Simulation summary

At the r2SCAN meta-GGA level, ZrTi2Pd (P4/mmm) shows an a-axis length of 3.172 angstrom, a lattice parameter c of 7.037 angstrom, a D_calc of 6.881 g/cm^3 and an average nearest-neighbor distance of 2.795 angstrom.
According to r2SCAN+rVV10, WSeTe (Cm) has an a-axis length of 5.922 angstrom, a length of lattice vector b of 3.419 angstrom, a lattice parameter c of 13.89 angstrom, a D_calc of 9.315 g/cm^3, an average nearest-neighbor distance of 2.602 angstrom and a mean separation ⟨d⟩ between selenium and its 3 closest neighbors of 2.548 angstrom.
At the HSE06 hybrid DFT level, MgCd2Zn4O7 (Cm) (+1% biaxial strain in the (001) plane) shows an a-axis length of 10.43 angstrom, a length of lattice vector b of 3.118 angstrom, a lattice parameter c of 9.323 angstrom, a D_calc of 6.853 g/cm^3, an average nearest-neighbor distance of 2.125 angstrom and a shortest O–neighbor distance in the first coordination shell of 2.083 angstrom.
At the r2SCAN meta-GGA level, NaO (C2/m) shows an a-axis length of 6.476 angstrom, a length of lattice vector b of 4.178 angstrom, a lattice parameter c of 4.376 angstrom, a D_calc of 2.396 g/cm^3, an average nearest-neighbor distance of 1.915 angstrom and a mean separation ⟨d⟩ between sodium and its 5 closest neighbors of 2.321 angstrom. Experiment gives NaO (hexagonal, P-62m) a density of 2.6 g/cm³.
According to r2SCAN meta-GGA, In3AlSe6 (R3) (+1.5% biaxial strain in the (0001) plane) has an a-axis length of 6.902 angstrom, a lattice parameter c of 18.08 angstrom, a D_calc of 5.646 g/cm^3, an average nearest-neighbor distance of 2.634 angstrom, a shortest Al–neighbor distance in the first coordination shell of 2.578 angstrom and a maximum distance from Al to its first-shell neighbors of 2.633 angstrom.
According to r2SCAN meta-GGA, CoAs2 (P21/c) (+0.5% uniaxial strain along [010]) has an a-axis length of 5.883 angstrom, a length of lattice vector b of 5.875 angstrom, a lattice parameter c of 5.933 angstrom, a D_calc of 7.510 g/cm^3, an average nearest-neighbor distance of 2.330 angstrom and a shortest Co–neighbor distance in the first coordination shell of 2.302 angstrom. In the lab, CoAs2 (P21/c) shows a = 5.911, b = 5.868, c = 5.959 Å (powder, on the paper's own axes). In the lab, unstrained CoAs2 (P21/c) shows a density of 7.2 g/cm³.
According to HSE06+D3, C2BiO3 (C2/m) (-1.6% biaxial strain in the (100) plane) has an a-axis length of 10.25 angstrom, a length of lattice vector b of 7.782 angstrom, a lattice parameter c of 4.243 angstrom, a D_calc of 5.542 g/cm^3, an average nearest-neighbor distance of 1.537 angstrom and a shortest Bi–neighbor distance in the first coordination shell of 2.113 angstrom.
At the r2SCAN meta-GGA level, PtAu3 (P4/mmm) shows an a-axis length of 2.894 angstrom, a lattice parameter c of 8.078 angstrom, a D_calc of 19.30 g/cm^3 and an average nearest-neighbor distance of 2.853 angstrom.
At the r2SCAN meta-GGA level, Ag2GeS3 (Cmc21) shows an a-axis length of 11.82 angstrom, a length of lattice vector b of 7.039 angstrom, a lattice parameter c of 6.450 angstrom, a D_calc of 4.758 g/cm^3, an average nearest-neighbor distance of 2.311 angstrom and a ⟨dNN⟩ for S of 2.215 angstrom. Experimentally, it has a = 11.79, b = 7.075, c = 6.342 Å (powder XRD refinement, on the paper's own axes) and a density of 4.82 g/cm³ (orthorhombic, experimental).
According to r2SCAN meta-GGA, CaInF6 (Fm-3m) has an a-axis length of 8.624 angstrom, a D_calc of 2.784 g/cm^3 and an average nearest-neighbor distance of 2.091 angstrom.
According to HSE06 hybrid DFT, AcCuTeO6 (P312) has an a-axis length of 5.157 angstrom, a lattice parameter c of 5.394 angstrom, a D_calc of 6.873 g/cm^3 and an average nearest-neighbor distance of 1.992 angstrom.
At the r2SCAN meta-GGA level, ZrTiAg (I4mm) shows an a-axis length of 3.124 angstrom, a lattice parameter c of 11.77 angstrom, a D_calc of 7.138 g/cm^3 and an average nearest-neighbor distance of 2.869 angstrom.